## rock-salt AgBr (Fm$\bar{3}$m, no. 225)
HSE06 results
ion-clamped dielectric constant: 4.87
refraction index: 2.21
birefringence: 0.000
normal-incidence reflectivity from ε$_∞$: 0.142
α$_{el}$: 6.51 Å³ per formula unit
experiment: electronic permittivity 4.6 (from n squared), refractive index 2.253 (at 589.3 nm)

## Ca$_4$Ti$_4$GeSi$_3$O$_{20}$ (P1, no. 1)
HSE06 results
ion-clamped dielectric constant: 3.84
refraction index: 1.96
birefringence: 0.176
normal-incidence reflectivity from ε$_∞$: 0.105
α$_{el}$: 43.3 Å³ per formula unit